crystal & symmetry & case & theory & result & experiment \\
\hline
AuInS$_3$ & Cc, #9 & (001) biaxial strain, ε = +0.75% & PBEsol & lattice constant a 5.927 Å; length of lattice vector b 12.72 Å; unit-cell edge length c 6.406 Å; crystal density 5.787 g/cm³; average nearest-neighbor distance 2.398 Å; shortest S nearest-neighbour distance 2.345 Å & - \\
CdCl2 & R-3m & - & rev-vdW-DF2 & lattice constant a 3.859 Å; unit-cell edge length c 17.47 Å; crystal density 4.053 g/cm³; average nearest-neighbor distance 2.657 Å & a = 3.846, c = 17.479 Å, density 4.08 g/cm³ (rhombohedral, 298 K) \\
CoFe$_3$ & P4/mmm, #123 & - & PBE & lattice constant a 4.033 Å; unit-cell edge length c 2.838 Å; crystal density 8.149 g/cm³; average nearest-neighbor distance 2.465 Å & - \\
W$_2$Se$_3$Te & Imm2, #44 & (010) biaxial strain, ε = -1.2% & PBE+D3(BJ) & lattice constant a 3.293 Å; length of lattice vector b 26.45 Å; unit-cell edge length c 5.691 Å; crystal density 9.810 g/cm³; average nearest-neighbor distance 2.561 Å; shortest Se nearest-neighbour distance 2.528 Å & - \\
NbTaLi$_2$O$_6$ & R3, #146 & R3 configuration, 100% heteroatomic pairs & PBEsol & lattice constant a 5.138 Å; unit-cell edge length c 13.79 Å; crystal density 6.062 g/cm³; average nearest-neighbor distance 1.932 Å & - \\
B1 strontium selenide & - & - & PBE & lattice constant a 6.295 Å; crystal density 4.435 g/cm³; average nearest-neighbor distance 3.148 Å & a = 6.23 Å (diffraction), density 4.54 g/cm³ \\
EuGe$_2$Si$_4$C$_8$ & Imm2, #44 & - & PBE+U & lattice constant a 7.037 Å; length of lattice vector b 10.13 Å; unit-cell edge length c 5.461 Å & - \\
SnRu$_2$PbO$_6$ & P4/mmm, #123 & P = 8 GPa & LDA & lattice constant a 3.847 Å; unit-cell edge length c 7.650 Å; crystal density 9.154 g/cm³; average nearest-neighbor distance 2.073 Å; shortest Pb nearest-neighbour distance 2.720 Å; longest Pb–neighbour distance in the first coordination sphere 2.762 Å & - \\
CuS (copper(II) sulfide) & P4$_2$/mmc, #131 & uniaxial strain ε = -1.5% along [110] & r2SCAN & lattice constant a 3.443 Å; unit-cell edge length c 6.018 Å; crystal density 4.452 g/cm³; average nearest-neighbor distance 2.286 Å; shortest S nearest-neighbour distance 2.286 Å; longest S–neighbour distance in the first coordination sphere 2.286 Å & unstrained CuS (covellite, P63/mmc): density 4.64 g/cm³ (294.35 K, natural mineral) \\
ScCu2InO4 & P-3m1 & +2% biaxial strain in the (0001) plane & PBEsol & lattice constant a 3.318 Å; unit-cell edge length c 11.28 Å; crystal density 5.420 g/cm³; average nearest-neighbor distance 1.897 Å; shortest Sc nearest-neighbour distance 2.142 Å; longest Sc–neighbour distance in the first coordination sphere 2.142 Å & - \\
In3Ga & Cmmm & at 4 GPa & PBEsol & lattice constant a 4.439 Å; length of lattice vector b 4.800 Å; unit-cell edge length c 8.283 Å; crystal density 7.794 g/cm³; average nearest-neighbor distance 2.979 Å; shortest In nearest-neighbour distance 2.920 Å & - \\
Zn$_3$MgS$_4$ & P3m1, #156 & - & PBE & lattice constant a 3.892 Å; unit-cell edge length c 12.75 Å; crystal density 3.461 g/cm³; average nearest-neighbor distance 2.369 Å & - \\